DFT results

| Crystal | Space group | System | observed | Theory | Remark | Result |
|---|---|---|---|---|---|---|
| Pd2Ge | P63/mmc, hexagonal | - | - | AM05 | - | theoretical band gap 0.00 eV |
| Ba3RuO6 | C2/m | - | - | GAM | - | theoretical band gap 0.00 eV |
| Sc8BiSbTe6 | Fmm2, orthorhombic | under uniaxial strain of -1% in the [010] direction | - | PBEsol | - | volume 25.0 Å³ per atom |
| InGa7Se5S3 | P3m1 | - | - | r2SCAN+D3(BJ) | - | volume 23.9 Å³ per atom |
| Ge3H10Cl2N2O4 | P-1, triclinic | - | - | rVV10 | - | bulk modulus 16 GPa |
| wurtzite InAs | P63mc | - | InAs (P63mc): highest zone-centre phonon = 217.2 cm⁻¹ (nanostructure, 78 K, Raman scattering) | r2SCAN | without LO-TO splitting | highest zone-center phonon 212 cm⁻¹ |
| Mn2Rh3Sb | P-3m1, trigonal | - | - | PBEsol | - | lowest optical phonon at the zone centre (negative if imaginary) 125.9 cm⁻¹ |
| TaAg3Al2 | P63/mmc, hexagonal | - | - | PET-OMAD-S (machine-learned potential) | - | formation energy 0.03 eV per atom |
| BaHfSb2O8 | C2/m, monoclinic | in the BaHfAs2O8 lattice | - | r2SCAN0 | - | theoretical smallest direct gap 5.412 eV |
| CsOsF6 | R-3m, rhombohedral | under uniaxial strain of +1% in the [1-100] direction | - | HSE06 | doubtful: two programs disagree under PBEsol | hole mass (harmonic mean over directions) 8.585 m_e |
| CsRbMgCrH6 | P3m1, trigonal | ↑↓↑↓ spin stacking of (0001) planes | - | PBEsol | - | largest spin moment on one atom 1.510 μB; energy relative to the ferromagnetic start -0.93 meV per Cr atom |
| NbW3Mo | Fmm2, orthorhombic | at 6 GPa | - | r2SCAN | - | lattice constant a 3.163 Å; lattice constant b 4.477 Å; lattice constant c 22.47 Å; density 15.45 g/cm³; mean distance to the nearest neighbour 2.719 Å; shortest distance from Mo to its first shell of neighbours 2.709 Å |
| Ti4N5 | C2/m, monoclinic | - | - | HSE06 | - | volume 10.2 Å³ per atom |
| V2MoPb | Ama2, orthorhombic | - | - | SCAN | - | density of states within about 0.2 eV of the Fermi level 0.446 states/eV per atom |
| ScTiCu | P-62m, hexagonal | - | - | BEEF-vdW | - | density of states within about 0.2 eV of the Fermi level 1.237 states/eV per atom; spin polarisation near the Fermi level 25.02 %; largest spin moment on one atom 0.447 μB |
| Zn2Zr3O8 | C2/m, monoclinic | - | - | rigid-ion Morse (force field) | without LO-TO splitting | highest zone-center phonon 801 cm⁻¹ |
| Pd2In | C2/m, monoclinic | - | - | r2SCAN | - | theoretical band gap 0.00 eV |
| Mn2AlB2 MAB phase | Cmmm | +2.4% biaxial strain in the (100) plane | unstrained Mn2AlB2 (Cmmm): band gap = 0 eV (metallic, no gap) | HSE06 | - | theoretical band gap 0.00 eV |
| Cs2Hg2Te3 | C2/m | - | - | HSE06 | - | theoretical band gap 0.87 eV |
| C7BrF4N | Pna21, orthorhombic | at 2 GPa | - | HSE06+D3 | - | theoretical band gap 4.16 eV |
| WVTe4 | Cm, monoclinic | - | - | rev-vdW-DF2 | - | density of states within about 0.2 eV of the Fermi level 0.442 states/eV per atom |
| Ni2Ru2Al5Si3 | Fmm2, orthorhombic | - | - | PET-OMat-S (machine-learned potential) | without LO-TO splitting | highest zone-center phonon 382 cm⁻¹ |
| Nb8Re | I4/mmm | - | - | PET-OMat-S (machine-learned potential) | - | elastic constant C44 15.23 GPa; Poisson's ratio (Hill average) 0.432; longitudinal speed of sound in a polycrystal 4.803 km/s; transverse speed of sound in a polycrystal 1.666 km/s; elastic Debye temperature 215.8 K |
| LiAlSe2 | Pmm2, orthorhombic | - | - | PET-MAD-S 1.6 (machine-learned potential) | - | volume 22.9 Å³ per atom |